Computed values

With DFT-LDA, we obtain for Mg2GeSiO6 (R3) (remark: doubtful: it includes the strain energy of another functional's geometry) an enthalpy of formation of -2.79 eV atom⁻¹. With DFT (PBE), we obtain for Mn2AlSb (#4) (+0.8% biaxial strain in the (100) plane) a length of lattice vector a of 4.908 Å, a lattice parameter b of 5.032 Å, a c of 4.983 Å, a mass density of 6.979 g/cm^3, a mean nearest-neighbour (NN) spacing of 2.541 Å and a min. Mn–1NN distance of 2.517 Å. Calculations on ZrTaSiGe (#25) (at 16 GPa) with MS2 yield a density of electronic states g(E) within roughly 0.2 eV on either side of the Fermi level of 0.409 states/eV per atom. With EAM (force field), we obtain for L12 PtAu3 (Pm-3m) (+1% uniaxial strain along [111]) a volume of 17.3 Å³ per atom. Calculations on MgCd2ZnSe4 (R3m) with DFT-LDA (remark: doubtful: the cell isn't fully relaxed) yield a CBM effective mass of 0.08 m0. With PET-OMat-S (machine-learned potential), we obtain for potassium aurate (KAuO2) (#63) a volume of 20.6 Å³ per atom. Measurements on KAuO2 (Pmmm) find a volume of 15.75 Å³/atom (diffraction). With DFT (PBE), we obtain for trigonal selenium a mass density of 4.531 g/cm^3, a mean nearest-neighbour (NN) spacing of 2.407 Å, a c of 5.056 Å and a mean Se-site bond distance (CN = 2) of 2.407 Å. Measurements on it find a density of 4810 kg/m³ (grey) and a = 4.355, c = 4.949 Å (diffraction). Calculations on Mn3Ag2Cu5 (#123) with DFT (PBEsol) yield a length of lattice vector a of 2.816 Å, a c of 16.57 Å, a mass density of 8.826 g/cm^3, a mean nearest-neighbour (NN) spacing of 2.572 Å, a min. Mn–1NN distance of 2.528 Å and a longest Mn–X distance (X = first-shell neighbor) of 3.143 Å. With revTPSS, we obtain for Sn3C2Ge (P3m1) (-2.4% biaxial strain in the (0001) plane) (remark: doubtful) a density of electronic states g(E) within roughly 0.4 eV on either side of the Fermi level of 0.278 states/eV per atom. Calculations on rock-salt MgSe (Fm-3m) (+1.5% uniaxial strain along [110], other dimensions held) with DFT (PBE) yield a lowest zone-centre optic mode frequency (negative when imaginary) of 158.1 cm-1, an ε∞ (isotropic average) of 6.639 and a zero-frequency electronic refractive index (directional average) of 2.577. Experimentally, unstrained MgSe (rock salt, Fm-3m) has a refractive index of 2.44 (at 589 nm). Experimentally, unstrained MgSe (rock-salt, Fm-3m) has an electronic permittivity of 5.95. With DFT-LDA, we obtain for NbWSi2 (#47) (at 3 GPa) a volume of 14.3 Å³ per atom. Calculations on TaWMo2Se8 (#156) (+1% biaxial strain in the (0001) plane) with PBE+D3(BJ) yield a volume of 20.5 Å³ per atom. Calculations on a two-dimensional (2D) nanosheet of TaPtS3Se (+1% biaxial strain in its plane) with r2SCAN meta-GGA yield a calculated band gap of 0.00 eV. With DFT (PBE), we obtain for CrRuO3 (R3c) (remark: not the ground state) a mass density of 6.578 g/cm^3, a mean nearest-neighbour (NN) spacing of 1.972 Å, a length of lattice vector a of 5.092 Å, a c of 13.56 Å and a mean Ru-site bond distance (CN = 6) of 2.060 Å. Calculations on Pt4GeSi3 (#31) (+3.6% biaxial strain in the (010) plane) with DFT (PBEsol) yield a density of electronic states g(E) within roughly 0.4 eV on either side of the Fermi level of 0.264 states/eV per atom, a strain energy of 29.15 meV per atom and a mean in-plane normal stress in the tension-positive convention of 7.939 GPa. Calculations on Ti2SiGe (#47) (+1.12% shear strain between [001] and [010]) with r2SCAN meta-GGA yield a calculated band gap of 0.00 eV. With PBE+D3(BJ), we obtain for β′-AgZn (Pm-3m) a density of electronic states g(E) within roughly 0.2 eV on either side of the Fermi level of 0.239 states/eV per atom, a mean magnitude of the group velocity on the Fermi surface of 14.31 10⁵ m/s, an arithmetic mean of the Voigt and Reuss shear moduli of 29.11 GPa, a Young's modulus (Voigt–Reuss–Hill average) of 80.33 GPa, an elastic stiffness c11 of 119.7 GPa and an elastic stiffness c12 of 107.0 GPa. As measured, AgZn (Pm-3m) has a C11 of 101.9 GPa (ultrasonic pulse-echo data of Matsuo 1980). Calculations on NaCoTaO4 (#95) with r2SCAN meta-GGA yield a largest local spin magnetic moment μ_spin of 2.670 Bohr magnetons. Calculations on BiO2 (Fm-3m) with PET-MAD-S 1.6 (machine-learned potential) yield a volume of 13.6 Å³ per atom. When BiO2 (P21/m) is measured, the volume is 23.80 Å³/atom (298 K, diffraction). With DFT (PBEsol), we obtain for ZnMn3O7 (R-3) a volume of 10.6 Å³ per atom. Calculations on CdAs2 (I4122) (+1% biaxial strain in the (001) plane) with PET-OMAD-S (machine-learned potential) yield a volume of 25.1 Å³ per atom. With DFT (PBE), we obtain for TiNb3Ru4 (P4/mmm) a volume of 15.6 Å³ per atom. Calculations on Mg2CdZnO4 (#8) with DFT (PBEsol) yield a calculated band gap of 1.08 eV. Calculations on BaSrHfTiO6 (#129) with DFT (PBE) (remark: doubtful) yield a hole effective mass (harmonic mean over directions) of 1.261 m0. With AM05, we obtain for zircon-type BTaO4 a volume of 8.8 Å³ per atom. In the lab, it shows a volume of 8.82 Å³/atom (diffraction). With DFT (PBEsol), we obtain for Cd4SSe2Te (#8) an enthalpy of formation of -0.51 eV atom⁻¹. Calculations on VTaN2 (#164) with MACE-MPA-0 (machine-learned potential) yield an arithmetic mean of the Voigt and Reuss shear moduli of 116.5 GPa, a Young's modulus (Voigt–Reuss–Hill average) of 306.1 GPa, an elastic stiffness c11 of 448.8 GPa, an elastic stiffness c12 of 198.7 GPa, an elastic stiffness c13 of 171.8 GPa and an elastic stiffness c33 of 476.2 GPa. Calculations on a two-dimensional (2D) nanosheet of SnBiSbTe4 with HSE06@PBE yield an electron affinity χ of 4.21 eV. With revTPSS, we obtain for a two-dimensional (2D) nanosheet of WMoO6 (+1% uniaxial strain along a shortest lattice vector) a hole effective mass (harmonic mean over directions) of 1.186 m0. Calculations on SbVNbO6 (#2) with PBE+U yield a volume of 12.8 Å³ per atom. Calculations on ScV3CdO8 (#36) with PBE+U yield a magnetic moment of 0.00 μB per atom. Calculations on SiSn (#160) (-1.5% uniaxial strain along [11-20]) with LAK yield a density of electronic states g(E) within roughly 0.2 eV on either side of the Fermi level of 0.064 states/eV per atom, a strain energy of 1.979 meV per atom and a uniaxial tensile stress (negative in compression) of -1.499 GPa.